Crystal; Symmetry; Case; observed; Theory; Remark; Result
monoclinic Sn3HfSSe7; Cm; +1% strain applied along the [010] axis; -; r2SCAN+rVV10; -; "unit-cell edge length a 25.45 Å; cell length b 3.821 Å; c 6.599 Å; mass per unit volume 5.963 g cm⁻³; mean nearest-neighbour distance 2.670 Å; distance from tin to the closest atom in its first coordination shell 2.679 Å"
monoclinic C4O2S4; P21/c; at p = 1 GPa; -; r2SCAN+D3(BJ)-ATM; -; electron effective mass 2.68 m_e
orthorhombic iron cobalt boride FeCo2B; Pnma; -; -; DFT (PBEsol); -; heat of formation -0.25 eV per atom
NaNbWO6; P-421m; +1% biaxial strain in the (001) plane; -; HSE06 hybrid DFT; -; calculated VBM–CBM gap 3.91 eV
C5H6N2O5; P-1; -; -; r2SCAN+rVV10; doubtful; electron effective mass 5.31 m_e
tetragonal intermetallic Zn6LaSc; P4/mmm; -; -; DFT (PBEsol); -; calculated VBM–CBM gap 0.00 eV
tetragonal intermetallic IrCu; I41/amd; -; -; DFT (PBEsol); -; "density of states within about 0.2 eV of the Fermi energy 0.928 states/eV per atom; average Fermi velocity 3.037 10⁵ m/s; isotropic shear modulus μ (Hill approximation) 94.28 GPa; VRH Young's modulus 253.4 GPa; single-crystal elastic constant C11 338.3 GPa; single-crystal elastic constant C12 226.0 GPa"
tetragonal intermetallic Ba2Zn7Al; P-4m2; -; -; BLYP; doubtful: it includes the strain energy of another functional's geometry; heat of formation -0.27 eV per atom
tetragonal strontium gallium tantalate; I4/m; -; volume = 12.27 Å³/atom (298 K, diffraction); SevenNet-l3i5 (machine-learned potential); -; cell volume per atom 12.7 A^3/atom
orthorhombic barium tungsten oxide Ba2WO5; Pnma; +0.75% shear, axes [001] and [100]; unstrained Ba2WO5 (Pnma): band gap = 3.9 eV (powder, UV-vis diffuse reflectance); HSE06 hybrid DFT; -; calculated VBM–CBM gap 4.31 eV
monoclinic C12H16CdN2S8; C2/m; +1.6% (010) biaxial strain, out-of-plane dimension fixed; -; DFT-LDA; -; electron effective mass 1.83 m_e
hexagonal lanthanum nickel antimonide LaNiSb; P63/mmc; ε_biax = +3.6% in the (10-10) plane; -; r2SCAN meta-GGA; -; calculated VBM–CBM gap 0.00 eV
orthorhombic lead tin mercury telluride PbSn2HgTe4; Cmmm; -; -; DFT-LDA; -; calculated VBM–CBM gap 0.00 eV
PbGeTe6; P4/mmm; +2.4% biaxial strain in the (110) plane; -; DFT (PBEsol); -; "density of states within about 0.2 eV of the Fermi energy 0.396 states/eV per atom; average in-plane stress (σ_xx + σ_yy)/2 (tensile > 0) 1.433 GPa"
MoRu3Ni2; Amm2; -2% uniaxial strain along [100]; -; r2SCAN+rVV10; -; cell volume per atom 12.7 A^3/atom
tetragonal Ti2FeRuCo2Al2; P-4m2; -; -; HSE06 hybrid DFT; doubtful; calculated smallest direct gap 1.057 eV